Computed values

Compound, Symmetry, Case, observed, Theory, Remark, Result
stannous telluride, -, sheet, -, DFT-LDA, without LO-TO splitting, highest Γ-point phonon frequency 158 cm^-1
ZnCr4GeC2, #187, -, -, SevenNet-l3i5 (machine-learned potential), without LO-TO splitting, highest Γ-point phonon frequency 617 cm^-1
InGa5P6, #156, using the Ga5InAs6 cell parameters, -, r2SCAN0, -, theoretical minimum direct band gap 2.238 eV
Cd4SiS6, #9, -, band gap 2.75 eV (monoclinic), HSE06@PBE, -, theoretical E_gap 2.5 eV
Sb8Se3Te, #156, (0001)-plane biaxial strain: -1.2%, -, DFT (r2SCAN), -, atomic volume 30 Å³/atom
ZnCdMg2S4, #6, -, -, DFT (r2SCAN), -, electron effective mass m* 0.25 mₑ
Sn2ZrSr3O9, #25, -, -, DFT (PBEsol), -, electron effective mass m* 0.28 mₑ
Ga3AlN4, #156, -, "Ga3AlN4 (alloy, P63mc): band gap 3.95 eV (film, 106 nm, 300 K, spectroscopic ellipsometry)", GW (G₀W₀@PBE), -, theoretical E_gap 3.6 eV
GeSi3O8, #150, (0001)-plane biaxial strain: +2%, -, HSE06@PBE, -, theoretical E_gap 6.4 eV
Si5C4Ge, #160, under 5 GPa, -, DFT (PBEsol), -, atomic volume 12 Å³/atom
WRbP2F, #123, -, -, PET-MAD-S 1.6 (machine-learned potential), -, elastic stiffness constant C11 441.9 GPa; elastic stiffness constant C12 -70.55 GPa; elastic stiffness constant C13 59.05 GPa; elastic stiffness constant C33 108.2 GPa; elastic stiffness constant C44 50.37 GPa
h-BN, P63/mmc, "+2% biaxial strain in the (0001) plane, other dimensions held", -, DFT-LDA, -, electron effective mass m* 0.50 mₑ
BiLa2MgO6, #148, under 12 GPa, -, revPBE+D3(BJ), -, electronic density of states near the Fermi level (within about 0.2 eV) 0.430 states/eV per atom
Hf2PbBaO6, #107, -, -, DFT-LDA, -, electron effective mass m* 0.41 mₑ
Cd4Mg2S5Se, #156, -, -, PET-OMat-S (machine-learned potential), without LO-TO splitting, highest Γ-point phonon frequency 362 cm^-1
1T-SnSSe, -, -, -, GW (G₀W₀@PBE), -, theoretical minimum direct band gap 1.817 eV
hexagonal tungsten monocarbide, #187, (0001)-plane biaxial strain: -3%, unstrained WC (P-6m2): volume 10.38 Å³/atom (diffraction), PET-OMat-S (machine-learned potential), -, atomic volume 10 Å³/atom
high quartz (silicon(IV) oxide), -, shear strain of +2.4% between the [0001] and [11-20] directions, -, vdW-DF2, -, strain energy 0.013 meV per atom; shear stress σs 0.196 GPa
SrGeP2, #156, -, -, PET-OMat-S (machine-learned potential), -, atomic volume 29 Å³/atom
WTaN2, #164, -, -, DFT (PBE), -, crystallographic density Dx 15.48 g/cm³; average distance from each atom to its closest neighbor 2.210 Å; a 5.772 Å; lattice constant c 5.841 Å; mean W-site bond distance (CN = 6) 2.211 Å
CsCl-type rubidium bromide, -, -, "RbBr (Fm-3m): highest zone-centre phonon 88 cm⁻¹ (film, far-infrared transmission)", DFT (PBEsol), without LO-TO splitting, highest Γ-point phonon frequency 76 cm^-1
wurtzite magnesium telluride, -, (10-10)-plane biaxial strain: +3%, "unstrained MgTe (β, wurtzite, P63mc): band gap 3.49 eV (direct)", HSE06@PBE, -, theoretical minimum direct band gap 2.791 eV
titanium(IV) oxide, #137, -, "TiO2 (rutile, P42/mnm): highest zone-centre phonon 826 cm⁻¹ (Raman)", DFT (PBE), without LO-TO splitting, highest Γ-point phonon frequency 633 cm^-1
diantimony trisulfide, -, "sheet, +2.4% equibiaxial in-plane strain", -, revPBE+D3(BJ), -, electron affinity χ 4.5 eV
In2TeSe, -, sheet, -, rSCAN, doubtful, IP 5.8 eV
OsHfSi, #189, +2.4% strain applied along the [11-20] axis, -, DFT (r2SCAN), -, theoretical E_gap 0.0 eV
Sb2Ti2O7, #227, using the Sb2Sn2O7 cell parameters, -, DFT (PBEsol), -, theoretical minimum direct band gap 2.085 eV
BiBa2ScO6, #123, (001)-plane biaxial strain: +3%, -, DFT (PBEsol), -, strain energy 21.75 meV per atom; average in-plane stress (tensile positive) 7.584 GPa
rock-salt strontium monotelluride, -, "+2.4% [001] uniaxial strain, lateral dimensions fixed", -, DFT (PBE), -, static k value 13
TaVC2, #174, (11-20)-plane biaxial strain: +2.4%, -, DFT (PBEsol), "doubtful: the average over energy may be far from the value at the Fermi level itself, and can even change the other way", electronic density of states near the Fermi level (within about 0.4 eV) 0.507 states/eV per atom
Pt, Fm-3m, -, "shear modulus 60.9 GPa (fcc, 298 K, annealed), Young's modulus 170 GPa (fcc, 293 K), C11 346.7 GPa (single crystal, 300 K), C12 251 GPa (cubic, single crystal, 298 K), C44 76.5 GPa (single crystal, 300 K), Poisson's ratio 0.39", CHGNet 0.3.0 (machine-learned potential), -, GH 27.43 GPa; Hill-averaged Young's modulus 79.23 GPa; elastic stiffness constant C11 256.4 GPa; elastic stiffness constant C12 226.6 GPa; elastic stiffness constant C44 41.26 GPa; Voigt-Reuss-Hill Poisson ratio ν_VRH 0.444
L12 AuPd3, #221, (110)-plane biaxial strain: +2%, -, DFT (PBEsol), -, atomic volume 16 Å³/atom